rock-salt tantalum(IV) carbide (Fm-3m, No. 225), (001)-plane biaxial strain: -0.8% by PET-OMAD-S (machine-learned potential) (remark: without LO-TO splitting) → highest phonon wavenumber at q = 0 (without LO–TO splitting) 590 1/cm
InGaAs₂ (P3m1, No. 156), (10-10)-plane biaxial strain: -2% by PBE (remark: without LO-TO splitting) → highest phonon wavenumber at q = 0 (without LO–TO splitting) 244 1/cm
PbSiGe₂ (P3m1, No. 156), at the lattice parameters of SnSiGe₂ by PBE (remark: without LO-TO splitting) → highest phonon wavenumber at q = 0 (without LO–TO splitting) 374 1/cm
TaNbRu₆ (P4/mmm, No. 123) by PBEsol (remark: without LO-TO splitting) → highest phonon wavenumber at q = 0 (without LO–TO splitting) 219 1/cm
PbCdSSe (R3m, No. 160) by PET-OMAD-S (machine-learned potential) (remark: without LO-TO splitting) → highest phonon wavenumber at q = 0 (without LO–TO splitting) 238 1/cm
CaIr2As2 (I4/mmm) by PBEsol (remark: without LO-TO splitting) → highest phonon wavenumber at q = 0 (without LO–TO splitting) 270 1/cm
NaTaO₃ (sodium metatantalate) (R-3, No. 148) by PET-MAD-S 1.6+D3(BJ) (machine-learned potential) (remark: without LO-TO splitting) → highest phonon wavenumber at q = 0 (without LO–TO splitting) 772 1/cm
rock-salt BaO (Fm-3m), at 2 GPa by LDA (remark: without LO-TO splitting) → highest phonon wavenumber at q = 0 (without LO–TO splitting) 137 1/cm [measured: BaO (Fm-3m) at ambient pressure: highest zone-centre phonon 146 cm⁻¹ (infrared TO mode)]
MoCSi (I4mm), +1.6% biaxial strain in the (001) plane, other dimensions held by PBEsol (remark: without LO-TO splitting) → highest phonon wavenumber at q = 0 (without LO–TO splitting) 443 1/cm
InGaS₂ (Pmn2₁, No. 31) by PBEsol (remark: without LO-TO splitting) → highest phonon wavenumber at q = 0 (without LO–TO splitting) 357 1/cm
CrHfCN (P4/mmm, No. 123) by MACE-MPA-0 (machine-learned potential) (remark: without LO-TO splitting) → highest phonon wavenumber at q = 0 (without LO–TO splitting) 594 1/cm
NaSbO₂ (sodium metaantimonite) (P4mm, No. 99), (110)-plane biaxial strain: +2% by PBEsol (remark: without LO-TO splitting) → highest phonon wavenumber at q = 0 (without LO–TO splitting) 424 1/cm
Pb₂SeTe (R-3m, No. 166), at a pressure of 0.5 GPa by PBEsol (remark: without LO-TO splitting) → highest phonon wavenumber at q = 0 (without LO–TO splitting) 125 1/cm
orthorhombic tridymite (silicon(IV) oxide) (C222₁, No. 20), (001)-plane biaxial strain: +1% by PET-OMAD-S (machine-learned potential) (remark: without LO-TO splitting) → highest phonon wavenumber at q = 0 (without LO–TO splitting) 1231 1/cm [measured: unstrained SiO2 (P42/mnm): highest zone-centre phonon 966.2 cm⁻¹ (Raman)]
Ru₂CoNiGe₄ (R-3m, No. 166) by SevenNet-0 (machine-learned potential) (remark: doubtful: it relaxed to a cell whose proportions differ from the given one's by over 8%; without LO-TO splitting) → highest phonon wavenumber at q = 0 (without LO–TO splitting) 184 1/cm
Ca₃AlNbO₇ (I4mm, No. 107) by SevenNet-l3i5 (machine-learned potential) (remark: without LO-TO splitting) → highest phonon wavenumber at q = 0 (without LO–TO splitting) 740 1/cm
wurtzite indium monophosphide (P6₃mc, No. 186), +4.5% strain along the [0001] axis, no transverse cell relaxation by PBE (remark: without LO-TO splitting) → highest phonon wavenumber at q = 0 (without LO–TO splitting) 287 1/cm [measured: unstrained InP (zincblende, F-43m): highest zone-centre phonon 308.2 cm⁻¹ (4.2 K, quoted from earlier work)]
cubic Laves phase NaAu₂ by LDA (remark: without LO-TO splitting) → highest phonon wavenumber at q = 0 (without LO–TO splitting) 237 1/cm
Ga₂TeSe (P-6m2, No. 187), (0001)-plane biaxial strain: +1.2% by LDA (remark: without LO-TO splitting) → highest phonon wavenumber at q = 0 (without LO–TO splitting) 296 1/cm
wurtzite cadmium(II) selenide by PBE (remark: without LO-TO splitting) → highest phonon wavenumber at q = 0 (without LO–TO splitting) 174 1/cm
Cd₂Hg₂S₃Se (P3m1, No. 156), (10-10)-plane biaxial strain: +2% by r2SCAN (remark: without LO-TO splitting) → highest phonon wavenumber at q = 0 (without LO–TO splitting) 279 1/cm
AlB2-type niobium diboride, (0001)-plane biaxial strain: +1.2% by optB88-vdW (remark: without LO-TO splitting) → highest phonon wavenumber at q = 0 (without LO–TO splitting) 716 1/cm
Mg2GeSiO6 (R3) by PBE (remark: without LO-TO splitting) → highest phonon wavenumber at q = 0 (without LO–TO splitting) 712 1/cm
MgCu₂ Laves phase, at a pressure of 15 GPa by EAM (force field) (remark: without LO-TO splitting) → highest phonon wavenumber at q = 0 (without LO–TO splitting) 357 1/cm